{"formula": "Cs2K2Mg4SbAs3", "sg": "I4mm, No. 107", "xc": "r2SCAN+SOC", "atomic volume [Å³/atom]": 30.9}
{"formula": "SiS2", "sg": "C222_1, No. 20", "xc": "PBEsol", "remark": "without LO-TO splitting", "highest Γ-point phonon frequency [cm^-1]": 552, "experimental value": "SiS2 (bulk chain structure of edge-sharing tetrahedra, Ibam): highest zone-centre phonon 630 cm⁻¹ (Raman)"}
{"formula": "MgTl2Se4", "sg": "P-42m, No. 111", "xc": "PET-OMAD-S (machine-learned potential)", "E_form [eV/atom]": -0.43}
{"formula": "TaCoRh", "sg": "C2/m, No. 12", "case": "under biaxial strain of -1.5% in the (001) plane", "xc": "HSE06", "atomic volume [Å³/atom]": 13.4}